DFT results

Crystal	Space group	System	Method	Result	measured
bcc W	-	-	PBEsol	bulk modulus 326 GPa	bulk modulus 311 GPa (bcc)
TaTiRu2	P4/mmm	[110], [001] shear strain component = +1.5%	r2SCAN	⟨v_F⟩ 3.496 10⁵ m/s; E_strain 1.019 meV per atom; shearing stress 1.443 GPa	-
LaNi2P2	I4/mmm	+2% uniaxial strain along [110], other dimensions held	PBE	mean distance to the closest neighbouring atom 2.480 Å; distance from lanthanum to the closest atom in its first coordination shell 3.108 Å; largest La–ligand distance in the first coordination shell 3.160 Å	-
PtNi6CuAl8	Pmmm	-	PET-OMat-S (machine-learned potential)	bulk modulus 155 GPa	-
V3S2	R32	-	PET-OMat-S (machine-learned potential)	Hill-averaged shear modulus G_H 48.84 GPa; Young's modulus (Voigt–Reuss–Hill average) 130.9 GPa; C11 170.4 GPa; C12 96.07 GPa; C13 120.0 GPa; C33 253.0 GPa	-
Pb4Nb2O9	P-3m1	at 4 GPa	PBE	cell volume per atom 15.7 Å³/atom	-
WO3	Pm-3m	+1% uniaxial strain along [001]	PBE	E_strain 2.462 meV per atom; σ_uniaxial (tensile > 0) 5.728 GPa	-
SnSiGe2	P-4m2	-	PBE	ΔH_f 0.07 eV atom⁻¹	-
Ca3Au8	Im-3m	under an applied pressure of 3 GPa	r2SCAN	DOS near E_F (about ±0.4 eV) 0.382 states/eV per atom	-
TiCrP	P-62m	under an applied pressure of 5 GPa	r2SCAN	cell volume per atom 12.4 Å³/atom	TiCrP (P-62m) at ambient pressure: volume 12.96 Å³/atom (diffraction)
PbSnI4	R-3m	-	rev-vdW-DF2	C33 19.60 GPa; C44 6.69 GPa; Poisson's ratio (Voigt–Reuss–Hill average) 0.285	-
RbCuVN2	P-4m2	-	LDA	DOS near E_F (about ±0.2 eV) 0.501 states/eV per atom; largest local spin magnetic moment μ_spin 0.001 Bohr magnetons; spin polarisation in the vicinity of the Fermi level -0.95 %	-
NbRh6Ge6	P6/mmm	-	MACE-MPA-0 (machine-learned potential)	cell volume per atom 15.6 Å³/atom	-
InGaS2	P-6m2	-	PBE+D3	cell volume per atom 24.2 Å³/atom	-
YSc2Ga2N5	R-3m	-	MACE-MPA-0 (machine-learned potential)	ΔH_f -1.09 eV atom⁻¹	-
K3Cu3As2	R-3m	-3% biaxial strain in the (0001) plane	LDA	electron effective mass m* 0.22 m_0	-